Computed values

[DFT-PBE] W2MoGeSi5 (Cm): lattice constant a = 7.942 Å, lattice constant b = 4.593 Å, lattice constant c = 7.950 Å
[rev-vdW-DF2] SnGeSSe (Pmn2_1), substitutional antimony on the sulfur site (SbS), Sb doping level: 25%: lattice constant a = 3.990 Å, lattice constant b = 11.72 Å, lattice constant c = 4.340 Å, mean distance from the doped site to its 3 nearest neighbours = 2.942 Å, change in volume per atom = 5.220 %
[DFT (r2SCAN)] Cd4TeS3 (P-43m), substitutional arsenic on the sulfur site (AsS), 1/12 substitution: lattice constant a = 6.062 Å, mean distance from the doped site to its 4 nearest neighbours = 2.605 Å, change in volume per atom = 0.541 %
[DFT-PBE] zinc-blende InSb (F-43m), Ge substituting for Sb, 1 in 16: lattice constant a = 6.605 Å, mean distance from the doped site to its 4 nearest neighbours = 2.675 Å, change in volume per atom = -1.345 %
[DFT-PBE] LaIn3 (Pm-3m), substitutional barium on the lanthanum site (BaLa), 1/8 substitution: lattice constant a = 4.828 Å, mean distance from the doped site to its 12 nearest neighbours = 3.459 Å, change in volume per atom = 1.706 %
[DFT-PBEsol] 2H-copper aluminum oxide: lattice constant a = 2.857 Å, lattice constant c = 11.34 Å, density = 5.075 g/cm³, mean distance to the nearest neighbour = 1.878 Å, shortest distance between two atoms = 1.866 Å; vs measured: a = 2.858, c = 11.293 Å (diffraction); CuAlO2 (rhombohedral, R-3m): density 5.104 g/cm³ (X-ray)
[DFT-PBE] GaAlN2 (Cm), substitutional germanium on the gallium site (GeGa) (site 3 of 3), 1/9 substitution: lattice constant a = 11.71 Å, lattice constant b = 3.183 Å, lattice constant c = 7.551 Å, mean distance from the doped site to its 4 nearest neighbours = 1.950 Å, change in volume per atom = 1.127 %
[DFT-PBE] TaZnB4 (Pmmm): lattice constant a = 3.068 Å, lattice constant b = 3.357 Å, lattice constant c = 5.327 Å
[DFT-PBEsol] MoFe2B4 (Immm): lattice constant a = 2.959 Å, lattice constant b = 3.060 Å, lattice constant c = 12.49 Å, density = 7.370 g/cm³, mean distance to the nearest neighbour = 1.929 Å, shortest distance between two atoms = 1.777 Å; vs measured: a = 2.987, b = 3.097, c = 12.75 Å (single crystal, 293 K, single-crystal X-ray diffraction, on the paper's own axes)
[DFT-PBEsol] Ag3Sn (Pmmn): lattice constant a = 4.784 Å, lattice constant b = 5.921 Å, lattice constant c = 5.122 Å, density = 10.12 g/cm³, mean distance to the nearest neighbour = 2.918 Å, shortest distance between two atoms = 2.912 Å; vs measured: a = 2.99, c = 4.81 Å (on the paper's own axes), density 9.93 g/cm³ (Cu3Ti type (oP8))
[DFT (r2SCAN)] Ga6N5P (Cm), substitutional selenium on the nitrogen site (SeN) (site 3 of 5), 1/10 substitution: lattice constant a = 17.77 Å, lattice constant b = 3.348 Å, lattice constant c = 5.444 Å, mean distance from the doped site to its 4 nearest neighbours = 2.406 Å, change in volume per atom = 6.731 %
[DFT-PBEsol] Sc4Y2O9 (R3), substitutional nitrogen on the oxygen site (NO) (site 3 of 5), N doping level: 11.1%: lattice constant a = 5.971 Å, lattice constant c = 17.19 Å, mean distance from the doped site to its 3 nearest neighbours = 2.352 Å, change in volume per atom = 0.651 %
[DFT (LDA)] Zr6NiTe2 (P-62m), Hf substituting for Zr (14-fold site), 8.33% Hf: lattice constant a = 7.583 Å, lattice constant c = 3.636 Å, mean distance from the doped site to its 2 nearest neighbours = 2.539 Å, change in volume per atom = -0.319 %
[PBE+D3(BJ)] 1T-tantalum diselenide (P-3m1), substitutional phosphorus on the selenium site (PSe), 25% P-doped, under -3% (0001) epitaxial strain: lattice constant a = 3.337 Å, lattice constant c = 5.987 Å, mean distance from the doped site to its 3 nearest neighbours = 2.466 Å, change in volume per atom = -4.190 %
[DFT-PBEsol] Ga2AlSbAs2 (P3m1): lattice constant a = 4.114 Å, lattice constant c = 10.10 Å, density = 4.913 g/cm³, mean distance to the nearest neighbour = 2.482 Å, shortest distance between two atoms = 2.442 Å
[DFT-PBEsol] HgZnSSe (P3m1), substitutional aluminum on the zinc site (AlZn), 1/9 substitution: lattice constant a = 4.042 Å, lattice constant c = 6.805 Å, mean distance from the doped site to its 4 nearest neighbours = 2.367 Å, change in volume per atom = 1.215 %
[DFT-PBE] galena (lead sulfide) (Fm-3m): lattice constant a = 6.009 Å; vs measured: a = 5.94 Å (cubic)
[DFT-PBEsol] Co3Ni4Sn4 (P3m1), substitutional iron on the nickel site (FeNi) (next to 4 Co, 1 Ni and 6 Sn), Fe doping level: 6.25%: lattice constant a = 4.192 Å, lattice constant c = 10.21 Å, mean distance from the doped site to its 11 nearest neighbours = 2.708 Å, change in volume per atom = 0.458 %
[PBE+D3(BJ)] TaWS2Se2 (P3m1), substitutional phosphorus on the sulfur site (PS) (next to 3 Ta), 1/8 substitution: lattice constant a = 3.292 Å, lattice constant c = 12.37 Å, mean distance from the doped site to its 3 nearest neighbours = 2.436 Å, change in volume per atom = 0.026 %
[DFT-PBEsol] SiGe (Cc), substitutional phosphorus on the silicon site (PSi) (next to 3 Ge and 1 Si), P doping level: 5.56%: lattice constant a = 11.74 Å, lattice constant b = 6.820 Å, lattice constant c = 6.414 Å, mean distance from the doped site to its 4 nearest neighbours = 2.397 Å, change in volume per atom = -0.090 %
[DFT-PBEsol] Fe2CoO3, film with its surfaces parallel to the (001) planes, thickness t ≈ 13 Å: lattice constant a = 2.997 Å, mean distance to the nearest neighbour = 2.071 Å, height between the outermost atoms = 10.78 Å
[DFT-PBEsol] cesium tin(IV) iodide (Cs2SnI6) (Fm-3m), substitutional indium on the tin site (InSn), 1/4 substitution: lattice constant a = 11.54 Å, mean distance from the doped site to its 6 nearest neighbours = 2.908 Å, change in volume per atom = -0.147 %
[PBE+D3(BJ)] niobium tetrachloride (NbCl4) (C2/m), substitutional selenium on the chlorine site (SeCl) (site 1 of 3), 1/24 substitution: lattice constant a = 11.76 Å, lattice constant b = 6.852 Å, lattice constant c = 8.191 Å, mean distance from the doped site to its 2 nearest neighbours = 2.495 Å, change in volume per atom = 0.982 %
[DFT (r2SCAN)] RuNiGeSi (P2_1), substitutional gold on the ruthenium site (AuRu), Au doping level: 25%: lattice constant a = 4.726 Å, lattice constant b = 4.688 Å, lattice constant c = 4.727 Å, mean distance from the doped site to its 13 nearest neighbours = 2.742 Å, change in volume per atom = 3.116 %
[DFT-PBE] Na3BiO4 (P2/c): lattice constant a = 5.952 Å, lattice constant b = 6.792 Å, lattice constant c = 5.756 Å, density = 5.193 g/cm³, mean distance to the nearest neighbour = 2.221 Å, β of the conventional cell = 110.0 °; vs measured: a = 5.871, b = 6.696 Å (diffraction, on the paper's own axes)
[PBE+D3(BJ)] HfTaSe2Te2 (Pm): lattice constant a = 6.332 Å, lattice constant b = 3.647 Å, lattice constant c = 6.357 Å, density = 8.739 g/cm³, mean distance to the nearest neighbour = 2.680 Å, β of the conventional cell = 90.01 °
[DFT-PBEsol] PtNiSi2, film with its surfaces parallel to the (010) planes, ~11 Å thick, indexed on the ordered crystal's axes: lattice constant a = 3.497 Å, lattice constant b = 5.759 Å, mean distance to the nearest neighbour = 2.329 Å, height between the outermost atoms = 9.564 Å
[DFT-PBE] pyrite-type palladium diselenide, substitutional cobalt on the palladium site (CoPd), Co doping level: 12.5%: lattice constant a = 6.215 Å, mean distance from the doped site to its 6 nearest neighbours = 2.437 Å, change in volume per atom = -2.594 %
[DFT-PBEsol] W2Mo, (001) film, about 14 Å thick: lattice constant a = 3.145 Å, mean distance to the nearest neighbour = 2.674 Å, height between the outermost atoms = 12.24 Å
[DFT (LDA)] Hg8S3Se3Te2 (P3m1), substitutional bromine on the selenium site (BrSe) (site 3 of 3), 1/9 substitution: lattice constant a = 4.297 Å, lattice constant c = 28.15 Å, mean distance from the doped site to its 4 nearest neighbours = 2.931 Å, change in volume per atom = 0.972 %
[DFT (r2SCAN)] HfTi4N5 (R-3m), substitutional oxygen on the nitrogen site (ON) (site 2 of 3), 1/20 substitution: lattice constant a = 3.047 Å, lattice constant c = 37.11 Å, mean distance from the doped site to its 6 nearest neighbours = 2.213 Å, change in volume per atom = 0.174 %
[DFT-PBEsol] CuAu-ordered copper indium sulfide (P-4m2), substitutional cobalt on the copper site (CoCu), 1/8 substitution: lattice constant a = 3.888 Å, lattice constant c = 5.487 Å, mean distance from the doped site to its 4 nearest neighbours = 2.216 Å, change in volume per atom = -0.137 %